Calculated properties

crystal  symmetry  system  method  cell volume per atom [Å3/atom]  lab value
HNSr  Cmcm  -  DFT (PBEsol)  14.6  -
CuTiZr2  P4/mmm  -  DFT-LDA  17.5  -
As4BeMgSi2  I-4  -  DFT-LDA  20.6  -
O3Re  P6322  -  r2SCAN meta-GGA  11.3  O3Re (Pm-3m): volume = 13.02 Å³/atom (diffraction)
AlIr2SrTa  I-4m2  -  PBEsol+SOC  19.7  -
MoO8SiY2  I-4  +2.4% biaxial strain in the (001) plane  SevenNet-0+D3(BJ) (machine-learned potential)  12.1  -
FSeY  P4/nmm  -  rev-vdW-DF2  17.7  FSeY (Pnma): volume = 21.28 Å³/atom (diffraction)
InS2Sb  P4/mmm  -  MS-B86bl  23.5  -
Cd5HgSe4Te2  P3m1  +4.5% uniaxial strain along [11-20]  GAM  34.6  -
CaIn2Zn2  Fmmm  -  r2SCAN meta-GGA  22.4  -
Li2S4SiZn  I-42m  -  vdW-DF2  20.2  -
As3Nb3PSb2Ta3  C2  -1.5% biaxial strain in the (001) plane  HSE06 hybrid DFT  17.7  -